Calculated properties

Ni3B (I-4); SevenNet-0 (machine-learned potential); volume 9.3 Å³/atom; vs experimental value: Ni3B (Pnma): volume = 9.48 Å³/atom (293 K, diffraction)
Ca3Zr3Te3S2O16 (P1), far pair; HSE; theoretical widest gap near the Fermi level 3.232 eV; theoretical gap between filled and empty levels 3.232 eV; interaction energy of the pair (negative for attraction) -0.148 eV